Calculated properties

BEEF-vdW predicts that CsCl-type AlSc has a formation enthalpy of -0.45 eV atom⁻¹.
r2SCANh predicts that Heusler SnMnPd2 has a formation enthalpy of -0.62 eV atom⁻¹.
vdW-DF3-opt2 gives PtLa [Cmcm, No. 63] a formation enthalpy of -1.19 eV atom⁻¹. Measurements on PtLa (Cmcm) find a formation enthalpy of -199 kJ/mol, or -1.03 eV/atom (298 K, high temperature calorimetry).
r²SCAN predicts that Ba4Ru3O10 [Cmce] has a lattice constant a of 5.781 angstrom, a unit cell dimension b of 13.274 angstrom and a c-axis length of 13.101 angstrom. Experiment gives Ba4Ru3O10 (Cmce) a = 5.774 Å (single crystal, 300 K, single-crystal X-ray diffraction, on the paper's own axes).
HSE predicts that UAl3 [Pm-3m] has a formation enthalpy of -0.47 eV atom⁻¹. In experiments on UAl3 (Pm-3m), the formation enthalpy is -25.2 kcal/mol.
HSE06+D3 predicts that In2EuAs2 [P63/mmc, No. 194] has a theoretical Eg of 0.06 eV. In the lab, In2EuAs2 (P63/mmc) shows a band gap of 0.1 eV (doped, infrared interband onset).
revPBE+D3 gives LiAlPO5H [P-1, No. 2] a high-frequency dielectric constant ε∞ of 2.77.
SCAN predicts that α-Dy has an atomic volume of 31.0 Å3/atom. As measured, it has a volume of 31.52 Å³/atom (diffraction).
r²SCAN gives alpha-Nb2C [Pnma, No. 62] a c-axis length of 4.978 angstrom.
LAK predicts that AlB2-type HfB2 [P6/mmm, No. 191] has a formation enthalpy of -1.03 eV atom⁻¹. In the lab, it shows a formation enthalpy of -336.6 kJ/mol, or -1.163 eV/atom (hexagonal, 298 K).
r²SCAN predicts that rutile FeF2 [P42/mnm, No. 136] has a formation enthalpy of -2.38 eV atom⁻¹. In experiments on it, the formation enthalpy is -707.1 kJ/mol (tetragonal, 298 K).
PBE+D3 predicts that wolframite-type MoMnO4 [P2/c, No. 13] (remark: D3 may have made this false; in its own antiferromagnetic order) has a magnetic moment of 0.00 μB per atom.